| Compound | Space group | System | observed | Functional | Remark | Result |
|---|---|---|---|---|---|---|
| hexagonal close-packed Y | - | +1.5% (11$\bar{2}$0) biaxial strain, out-of-plane dimension fixed | unstrained Y (α, P63/mmc): electron–phonon coupling constant = 0.3 | r2SCAN meta-GGA | - | electron-phonon coupling constant λ 0.690; electrons' mean free path at 300 K 1.947 nm |
| rock-salt TaC | - | under 4 GPa pressure | TaC (rock salt, Fm-3m) at ambient pressure: electron–phonon coupling constant = 0.65 (powder, by McMillan's formula, specific heat and Tc with McMillan formula) | GGA-PBEsol | - | electron-phonon coupling constant λ 0.733; electrons' mean free path at 300 K 5.025 nm |
| InTe | Fm-3m | - | electron–phonon coupling constant = 0.63 (cubic rocksalt, by McMillan's formula, specific heat with McMillan formula) | r2SCAN meta-GGA | - | electron-phonon coupling constant λ 0.801; electrons' mean free path at 300 K 5.200 nm |
| CsCl-type MgLa | - | - | - | r2SCAN meta-GGA | - | electron-phonon coupling constant λ 0.629; electrons' mean free path at 300 K 2.903 nm |
| fcc Au | - | under 8 GPa pressure | Au (Fm-3m) at ambient pressure: electron–phonon coupling constant = 0.13 (femtosecond pump-probe reflectivity) | r2SCAN meta-GGA | - | electron-phonon coupling constant λ 0.161; electrons' mean free path at 300 K 40.29 nm |
| CsCl-type ScAg | - | - | - | r2SCAN meta-GGA | - | electron-phonon coupling constant λ 0.378; electrons' mean free path at 300 K 5.373 nm |
| HfWAlC | P$\bar{6}$m2 | - | - | GGA-PBEsol | doubtful: the k-mesh, or the interpolation on it, may be too coarse | electron-phonon coupling constant λ 0.792 |
| B2 MgAg | - | - | - | r2SCAN meta-GGA | - | electron-phonon coupling constant λ 0.236; electrons' mean free path at 300 K 25.85 nm |
| Pt$_7$Sb | Fm$\bar{3}$m | - | - | GGA-PBEsol | doubtful | electron-phonon coupling constant λ 0.532 |
| rock-salt HfN | Fm$\bar{3}$m | under 1.5 GPa pressure | - | r2SCAN meta-GGA | - | electron-phonon coupling constant λ 0.953; electrons' mean free path at 300 K 4.436 nm |
| TaMo | Cmmm | with the lattice vectors of WMo | - | GGA-PBEsol | - | electron-phonon coupling constant λ 0.296; electrons' mean free path at 300 K 15.79 nm |
| CaSn | Cmcm | - | - | GGA-PBEsol | - | electron-phonon coupling constant λ 0.383; electrons' mean free path at 300 K 7.673 nm |
| BaLi | Pm$\bar{3}$m | - | - | GGA-PBEsol | doubtful | electron-phonon coupling constant λ 0.550 |
| fluorite-type PtGa$_2$ | Fm$\bar{3}$m | - | - | r2SCAN meta-GGA | - | electron-phonon coupling constant λ 0.688; electrons' mean free path at 300 K 8.001 nm |
| Al | Fm-3m | +1% biaxial strain in the (110) plane, other dimensions held | unstrained Al (Fm-3m): electron–phonon coupling constant = 0.38 (by McMillan's formula, inverted McMillan formula from Tc and the Debye temperature) | GGA-PBEsol | - | electron-phonon coupling constant λ 0.435; electrons' mean free path at 300 K 21.43 nm |
| AlB2-type VB2 | P6/mmm | +6.75% shear strain between [0001] and [11-20] | - | r2SCAN meta-GGA | - | electron-phonon coupling constant λ 0.344; electrons' mean free path at 300 K 8.741 nm |